Simulation summary

Crystal, Space group, Case, Functional, Calculated band gap [eV], experiment
AlInCu2Te4, I-42m, -, HISS+SOC, 1.23, -
TaOCl2Br, C2/m, -, DFT (LDA), 2.65, -
α-Bi2SeO5, -, -, DFT (LDA), 2.87, -
RbO, Cmce, -, DFT (PBEsol), 2.12, -
ZrHfSeTe3, Cm, -, DFT (LDA), 0.00, -
Zn4Ca, I4/mmm, -, DFT (r2SCAN), 0.00, -
Al2PAs, Pmc21, at 4 GPa, DD-RSH-CAM, 2.42, -
gallium sesquioxide (Ga2O3), R3m, -, hybrid DFT (HSE06), 3.72, "Ga2O3 (beta, monoclinic, C2/m): band gap = 4.6 eV (powder, 300 K, diffuse reflectance)"